According to PET-OMat-S (machine-learned potential), Ti4V2CN in P-3m1 has a bulk modulus of 148 GPa.
At the PET-OMat-S+D3(BJ) (machine-learned potential) level, ordered AlSe0.625S0.375 in Pm shows a bulk modulus of 30 GPa.
According to DFT-PBEsol, K2Sb2TiS6 in P-3 has a bulk modulus of 35 GPa.
According to PET-MAD-S 1.6 (machine-learned potential), Al3InN4 in Pm-3m has a bulk modulus of 254 GPa.
According to DFT-PBE, Mg7Mn in Fm-3m (lattice parameters set to Mg7Ti values) has a bulk modulus of 35 GPa.
At the Stillinger-Weber (force field) level, Hg3SeTe2 in P3m1 (lattice parameters set to Cd3SeTe2 values) shows a bulk modulus of 45 GPa.
At the GFN1-xTB (tight binding) level, BN in P-6m2 shows a bulk modulus of 125 GPa. As measured, BN (zinc blende, F-43m) has a bulk modulus of 400 GPa (Brillouin scattering).
At the DFT-PBE level, fluorite-type Al2Cu in Fm-3m shows a bulk modulus of 95 GPa. As measured, Al2Cu (I4/mcm) has a bulk modulus of 117 GPa (powder, equation of state fit).